First-principles data

Crystal; Symmetry; System; Theory; Result; measured
europium hydride chloride; P4/nmm; -1% uniaxial strain along [110]; PBEsol+U; calculated energy gap 1.85 eV; -
Sn₃Ti₂SSe₉; P3m1; -; r2SCAN+rVV10; ΔHf -0.77 eV per atom; -
lanthanum zirconium oxide; C2/m; -; SevenNet-l3i5 (machine-learned potential); mean atomic volume 18.7 Å³/atom; La2Zr2O7 (Fd-3m): volume = 14.26 Å³/atom (diffraction)
ScCsSe₂O₈; P3̄m1; -; DFT (PBEsol); ΔHf -1.59 eV per atom; -